Calculated properties

BaSr$_2$IrO$_6$ (barium strontium iridium oxide) in C2/m / HSE06 hybrid DFT / calculated E$_g$ 1.65 eV
Hf7ZrSi2C4 in Cm / DFT (PBEsol) / electronic DOS in a window of about ±0.4 eV centered on the Fermi energy 0.420 states/eV per atom / G$_{Hill}$ 112.0 GPa / Young's modulus (Voigt–Reuss–Hill average) 279.3 GPa / maximum phonon frequency at Γ (simulation cell) 596.7 1/cm / formation energy referenced to the Cmcm phases of Zr$_4$SiC$_2$ and Hf$_4$SiC$_2$ 4.897 meV atom⁻¹ / Poisson's ratio from the Hill-averaged bulk and shear moduli 0.247
Sr-Zn-Sn compound SrZn$_2$Sn$_2$ in P2$_1$/m, (100) surface plane, 4.7 Å film / HSE06 hybrid DFT / electronic DOS in a window of about ±0.2 eV centered on the Fermi energy 0.351 states/eV per atom
Zr-Ir-In compound ZrIr$_2$In in I4/mmm, (100) surface plane, 4.3 Å film / DFT (PBEsol) (remark: doubtful) / electronic DOS in a window of about ±0.2 eV centered on the Fermi energy 0.779 states/eV per atom
Mg-Pt-Au compound Mg$_3$Pt$_2$Au in P4/mmm, Mg$_\text{Au}^{×}$, 54-atom cell / HSE12s / electronic DOS in a window of about ±0.4 eV centered on the Fermi energy 0.212 states/eV per atom
TaMoReSe$_6$ (tantalum molybdenum rhenium selenide) in Cm, sheet, 2 layers / HSE06+D3 / cleavage energy E$_{cl}$ 0.36 J/m2
BaSrCdAs$_2$ (barium strontium cadmium arsenide) in Cmc2$_1$, (100) surface plane, 6.7 Å film / r2SCAN meta-GGA / valence band maximum below the vacuum level 3.71 eV
Ca$_2$MnSnSe$_4$ (calcium manganese tin selenide) in P2/m, Sn$_\text{Se}^{×}$ (next to 3 Ca, 1 Mn and 2 Sn), 32-atom cell / DD-RSH-CAM (remark: doubtful: the run may have ended in a false, metastable or unconverged electronic or spin state) / calculated largest gap near E$_F$ 0.789 eV / M$_{tot}$ per cell 18 μB
Zr$_4$InGeN$_2$(11$\bar{2}$0) slab in P$\bar{6}$m2, 8.1 Å film / DFT (PBEsol) / WF 3.31 eV
CaZn$_2$TeO$_6$ in R3 / SevenNet-0 (machine-learned potential) / elastic stiffness c44 43.61 GPa / Poisson's ratio from the Hill-averaged bulk and shear moduli 0.335 / longitudinal wave speed c$_L$ in a polycrystal 5.921 km/s / isotropic aggregate V$_S$ 2.949 km/s / Debye temperature from elastic constants 427.1 K
wurtzite ZnSe in P63mc, Ta substituting for Zn, 4.17% Ta / r2SCAN meta-GGA (remark: doubtful: the moment doesn't fit the electron count, so bands are partly filled on this k-mesh) / M$_{tot}$ per cell 2.75 μB / maximum spin magnetic moment on a single atom 1.475 μB
CuInSnTe$_4$ (copper indium tin telluride) in I$\bar{4}$ / revTPSS (remark: doubtful: it includes the strain energy of another functional's geometry) / formation energy per atom -0.16 eV per atom
tetragonal LaVO$_4$ in I4$_1$/amd, Ir$_\text{V}$, 1 in 6 / DD-r²SCANH (remark: doubtful) / calculated largest gap near E$_F$ 2.801 eV [lab value: undoped LaVO4 (monoclinic monazite, P21/c): band gap = 3.4 eV (powder, 300 K, diffuse reflectance)]
WRu12 in Im-3 / DFT (PBEsol) / electronic DOS in a window of about ±0.4 eV centered on the Fermi energy 1.111 states/eV per atom / G$_{Hill}$ 86.78 GPa / Young's modulus (Voigt–Reuss–Hill average) 238.5 GPa / elastic stiffness c11 524.6 GPa / elastic stiffness c12 211.3 GPa / elastic stiffness c44 57.14 GPa
Rh-Pt compound RhPt$_5$ in Cmmm, (100) surface plane, 7.8 Å film / DFT (PBEsol) / electronic DOS in a window of about ±0.2 eV centered on the Fermi energy 1.722 states/eV per atom
Y5Bi4Se in I4/m / DFT (PBEsol) / electronic DOS in a window of about ±0.2 eV centered on the Fermi energy 0.247 states/eV per atom